{"formula": "Sc2YN3", "sg": "Pmmn", "xc": "B1WC", "remark": "doubtful", "computed bandgap [eV]": 0.8}
{"formula": "ZrRu2Si", "sg": "Fm-3m", "case": "-1% uniaxial strain along [001]", "xc": "LC-ωPBE", "computed bandgap [eV]": 5.0}
{"formula": "O₆SbScSr₂", "sg": "#87", "case": "-0.8% biaxial strain parallel to (110)", "xc": "DD-r2SCANH", "computed bandgap [eV]": 7.0}
{"formula": "As₂BaRu", "sg": "#166", "xc": "optB88-vdW", "computed bandgap [eV]": 0.0}
{"formula": "BeS₂Se₂Zn₃", "sg": "#35", "case": "-1% biaxial strain parallel to (001)", "xc": "DFT-PBEsol", "computed bandgap [eV]": 2.1}
{"formula": "ClO₆PtRb", "sg": "#149", "case": "+1% strain along [0001], no Poisson relaxation", "xc": "DFT-PBEsol", "computed bandgap [eV]": 1.6}
{"formula": "γ′-trinickel aluminide", "case": "+1.6% biaxial strain parallel to (001)", "xc": "r2SCAN+rVV10", "computed bandgap [eV]": 0.0, "experimental value": "unstrained Ni3Al (Cu3Au type, Pm-3m): band gap = 0 eV (a metal, no gap)"}
{"formula": "Cr₄In", "sg": "#2", "xc": "DFT-PBEsol", "remark": "doubtful: it relaxed to a cell whose proportions differ from the given one's by over 8%", "computed bandgap [eV]": 0.0}
{"formula": "D022 vanadium trialuminide", "case": "under uniaxial strain of +0.8% in the [100] direction", "xc": "DFT-HSE06", "computed bandgap [eV]": 0.0}
{"formula": "C₃InNSi₃", "sg": "#6", "xc": "DFT-PBEsol", "computed bandgap [eV]": 2.2}
{"formula": "YGaO2S", "sg": "P4mm", "xc": "DFT-HSE06", "computed bandgap [eV]": 3.3}
{"formula": "Cu₂GaInSe₄", "sg": "#121", "case": "fixed Cu₂InGaS₄ cell", "xc": "DFT-HSE06", "computed bandgap [eV]": 1.4}
{"formula": "Sn3GeS4", "sg": "Pm", "case": "on the lattice of Sn3GeSe4", "xc": "DFT-r2SCAN", "computed bandgap [eV]": 1.6, "experimental value": "Ge0.25Sn0.75S (Pnma): band gap = 1.27 eV (nanostructure, diffuse reflectance)"}
{"formula": "Ga5P2As3", "sg": "Imm2", "xc": "DFT-PBEsol", "computed bandgap [eV]": 0.9, "experimental value": "GaAs0.6P0.4 (alloy, F-43m): band gap = 1.91 eV (300 K)"}
{"formula": "Cd₃PbS₄", "sg": "#121", "xc": "DFT-HSE06", "computed bandgap [eV]": 2.3}
{"formula": "Cd₃HgSe₄", "sg": "#215", "xc": "mBJ", "computed bandgap [eV]": 1.4}